{"formula": "ordered Mg₂PdGa₀.₅Al₀.₅", "sg": "P6̄m2, No. 187", "xc": "r2SCAN", "volume [Å³/atom]": 18.0}
{"formula": "CaCu₂Ni₃", "sg": "Cmmm, No. 65", "xc": "PET-OMat-S (machine-learned potential)", "volume [Å³/atom]": 14.1}
{"formula": "Co₂NiSi₄Ti₂", "sg": "P3̄m1, No. 164", "xc": "MACE-MPA-0 (machine-learned potential)", "volume [Å³/atom]": 14.2}
{"formula": "GaLa₂Ni₂", "sg": "C2/c, No. 15", "xc": "r²SCAN+rVV10", "volume [Å³/atom]": 20.1}
{"formula": "Al₄Fe₅W", "sg": "P4/mmm, No. 123", "xc": "EAM (force field)", "remark": "doubtful: it relaxed to a cell whose proportions differ from the given one's by over 8%", "volume [Å³/atom]": 13.6}
{"formula": "Mo₄ReS₉Te", "sg": "Cm, No. 8", "xc": "rVV10", "volume [Å³/atom]": 19.4}
{"formula": "AgBr₃Cl₃Cs₂Cu", "sg": "Fmm2, No. 42", "xc": "SevenNet-l3i5 (machine-learned potential)", "volume [Å³/atom]": 31.9}
{"formula": "LaAgSeSO8", "sg": "P3m1", "xc": "WC", "volume [Å³/atom]": 15.6}
{"formula": "ordered Mg₀.₅Hg₀.₅Se₀.₁₂₅S₀.₁₂₅Te₀.₇₅", "sg": "Cm, No. 8", "xc": "r2SCAN", "volume [Å³/atom]": 32.6}
{"formula": "ordered Al₀.₂₅Ga₀.₇₅P₀.₅As₀.₅", "sg": "P1̄, No. 2", "xc": "HSE06", "volume [Å³/atom]": 22.0}
{"formula": "AlInGa2As4", "sg": "P-42m", "xc": "PBEsol", "volume [Å³/atom]": 24.0}
{"formula": "Au₅Ga₂Sn₂", "sg": "P1̄, No. 2", "xc": "HSE06", "volume [Å³/atom]": 20.2}
{"formula": "Ta5Te4", "sg": "I4/m", "xc": "r2SCAN", "remark": "doubtful: it relaxed to a cell whose proportions differ from the given one's by over 8%", "volume [Å³/atom]": 23.6}
{"formula": "Sr2CaAsPO8", "sg": "R3m", "xc": "PBEsol", "volume [Å³/atom]": 12.9}
{"formula": "NbS₆Se₂Sn₂V", "sg": "Cm, No. 8", "xc": "r2SCAN", "volume [Å³/atom]": 23.3}
{"formula": "Ag₂GeMgO₄", "sg": "I4̄, No. 82", "xc": "r2SCAN", "volume [Å³/atom]": 13.7}
{"formula": "Cd3HgMg4S2Se6", "sg": "Cm", "xc": "PET-OMAD-S (machine-learned potential)", "volume [Å³/atom]": 26.3}
{"formula": "orthorhombic P₂Si", "sg": "Pnma, No. 62", "xc": "r²SCAN+rVV10", "volume [Å³/atom]": 20.6, "measured": "P2Si (Pa-3): volume = 15.28 Å³/atom (diffraction)"}
{"formula": "La₂PSr", "sg": "R3m, No. 160", "xc": "PBEsol", "volume [Å³/atom]": 37.5}
{"formula": "Ge₂Ni₂Si₂TiV", "sg": "Fmmm, No. 69", "xc": "r2SCAN", "volume [Å³/atom]": 12.9}
{"formula": "Li2ZrO3", "sg": "Cmmm", "xc": "SevenNet-0+D3(BJ) (machine-learned potential)", "volume [Å³/atom]": 10.8}
{"formula": "AgCu₂Ni₃Sn₂", "sg": "Pm, No. 6", "xc": "PET-OMat-S (machine-learned potential)", "volume [Å³/atom]": 14.4}
{"formula": "Y2Pd5Ge2", "sg": "P4/mmm", "xc": "r2SCAN", "volume [Å³/atom]": 17.7}
{"formula": "1T-PtSe₂", "sg": "P3̄m1, No. 164", "xc": "r²SCAN+D3(BJ)", "volume [Å³/atom]": 20.9, "measured": "volume = 20.18 Å³/atom (diffraction)"}